First-principles data

orthorhombic Cd1 Mg2 Se2 Te2 Zn1 in Pmm2 was studied in r2SCAN, where its V/N equals 29.2 Å3/atom.
hexagonal Cd1 K1 P1 in P-6m2 was studied in WC, where its V/N equals 27.6 Å3/atom.
Within HISS, trigonal C3 Si1 Ti1 V1 in P3m1 is found to have a V/N of 11.3 Å3/atom.
monoclinic La1 Ni2 Y1 in Pm was studied in N12, where its V/N equals 20.9 Å3/atom.
tetragonal Hf1 Sn2 Ti1 in P4/mmm was studied in PBEsol, where its V/N equals 20.1 Å3/atom.
trigonal K2 La2 S1 Se3 in P3m1 was studied in HSE06, where its V/N equals 31.7 Å3/atom.
Hf2ZnN in R-3m (+1.2% biaxial strain in the (0001) plane) was studied in PBEsol, where its V/N equals 15.3 Å3/atom.
VPd2Pt in P4/mmm was studied in LDA, where its V/N equals 13.9 Å3/atom.
Within rev-vdW-DF2, tetragonal indium monobismuthide in P4/nmm is found to have a V/N of 31.5 Å3/atom. Experimentally, it has a volume of 29.88 Å³/atom (diffraction).
Within PET-OMat-S (machine-learned potential), tetragonal Ga1 Si2 Y2 in P4/mbm is found to have a V/N of 20.6 Å3/atom.
Within EAM (force field), rhombohedral Ag1 Cu3 Ni1 in R3m is found to have a V/N of 13.1 Å3/atom.
Within PBEsol, trigonal dimagnesium silicate in P-3m1 (biaxially strained by +3% in the (0001) plane) is found to have a V/N of 11.0 Å3/atom. Experimentally, unstrained Mg2SiO4 (Pnma) has a volume of 10.37 Å³/atom (diffraction).
Within PET-OMAD-S (machine-learned potential), monoclinic Br3 Hg1 in C2 (remark: doubtful: it relaxed to a cell whose proportions differ from the given one's by over 8%) is found to have a V/N of 34.8 Å3/atom.
orthorhombic S1 Se1 Si1 in Ima2 (under 4 GPa) was studied in rVV10, where its V/N equals 22.5 Å3/atom.
tetragonal Mg1 Se2 Zn1 in P-4m2 was studied in MS0, where its V/N equals 24.7 Å3/atom.
In3NAs2 in P3m1 (+1% biaxial strain in the (10-10) plane) was studied in r2SCAN, where its V/N equals 24.1 Å3/atom.
monoclinic silicon monophosphide in C2/m (ε_[010] = +3%, uniaxial) was studied in PET-MAD-S 1.6+D3(BJ) (machine-learned potential), where its V/N equals 20.4 Å3/atom. As measured, unstrained SiP (Cmc21) has a volume of 20.64 Å³/atom (293 K, diffraction).
Within LDA, tetragonal Cd1 N2 Si1 in I-42d (biaxially strained by +2.4% in the (001) plane) is found to have a V/N of 11.6 Å3/atom.
Within r2SCAN+rVV10, L12 MnZn3 (remark: not the ground state) is found to have a V/N of 13.6 Å3/atom. In experiments on it, the volume is 14.38 Å³/atom (diffraction).
Within PBEsol, rhombohedral Al4 As1 Ga1 Sb4 in R3m (biaxially strained by +3% in the (0001) plane) is found to have a V/N of 29.1 Å3/atom.
tetragonal Ag1 Ta1 in P4/mmm was studied in rMS-RPBEl, where its V/N equals 17.1 Å3/atom.
tetragonal C4 Hf1 Nb1 Ta2 in P4/mmm was studied in r2SCAN, where its V/N equals 11.4 Å3/atom.
Within PET-MAD-S 1.6+D3(BJ) (machine-learned potential), SrIn2O4 in Pnma is found to have a V/N of 13.1 Å3/atom. Experiment gives SrIn2O4 (Pnma) a volume of 13.10 Å³/atom (diffraction).
Within HISS, VCuAl2 in P4/mmm is found to have a V/N of 13.3 Å3/atom.
cubic Ba1 La3 Pd1 in Pm-3m was studied in WC, where its V/N equals 38.9 Å3/atom.
orthorhombic tungsten diboride in Pmmn was studied in LDA, where its V/N equals 9.2 Å3/atom. Experimentally, WB2 (P6/mmm) has a volume of 8.03 Å³/atom (diffraction).
tetragonal Ag1 Na1 S4 Sn1 Zn1 in I-4 was studied in PBEsol, where its V/N equals 23.2 Å3/atom.
Within SCAN+rVV10, CdPbPAs in I212121 is found to have a V/N of 27.9 Å3/atom.
Within PBEsol, cubic Mg1 Ru4 Zr1 in F-43m (biaxially strained by +3% in the (001) plane) is found to have a V/N of 16.0 Å3/atom.
Within PBEsol, CuLuSe2 in P3m1 is found to have a V/N of 24.9 Å3/atom.
orthorhombic B2 Co2 Ta1 in Fmmm was studied in PET-OMat-S (machine-learned potential), where its V/N equals 9.6 Å3/atom.
Within LDA, tetragonal Mg4 S1 Se2 Te1 in P-4m2 is found to have a V/N of 25.9 Å3/atom.